r2SCAN run on NaLaCo4P4 in P4/mmm finished: formation energy per atom = -0.76 eV per atom
isotropic Eliashberg theory in r2SCAN run on Sc3ZnO in Pm-3m, spin-orbit: if heavy finished: superconducting critical temperature Tc from the isotropic Eliashberg equations = 0.0 K
phonons alone in r2SCAN, at 300 K run on ScTiB4 in Pmmm, spin-orbit: if heavy finished: intrinsic (phonon-limited) resistivity ρ at 300 K = 8.74 micro-ohm cm, r2SCAN electron mean free path at 300 K, including any spin-orbit correction = 16.5 nm
G0W0 with spin-orbit coupling run on GeO2 in I41/amd finished: calculated bandgap = 5.19 eV; vs expt.: GeO2 (rutile, P42/mnm): band gap = 4.68 eV (10 K, optical absorption)